Calculated properties

Task: estimate the rVV10 result for Zr2SiAsTe2 (P-4m2).
Answer: V/N 24.1 Å3/atom

Q: What does r2SCAN+rVV10 give for Zr2S2SeTe (P3m1)?
A: The V/N is 25.5 Å3/atom.

Q: What does HSE06 hybrid DFT give for GaBAsSb (I212121)?
A: The V/N is 20.2 Å3/atom.

Q: What does r2SCAN+SOC give for CuAuAg4 (C2/m)?
A: The V/N is 16.4 Å3/atom.

Q: What does DFT-LDA give for V2S (P4/nmm)?
A: The V/N is 13.2 Å3/atom.

Task: estimate the rSCAN result for NbSb (P213).
Answer: V/N 20.0 Å3/atom

Q: What does DFT (PBEsol) give for Ba2H3Br (P-3m1)?
A: The V/N is 20.7 Å3/atom.
Experimentally, it has a volume of 21.56 Å³/atom (diffraction).

Task: estimate the DFT (PBEsol) result for Ti4MoAl3 (I4/mmm).
Answer: V/N 15.6 Å3/atom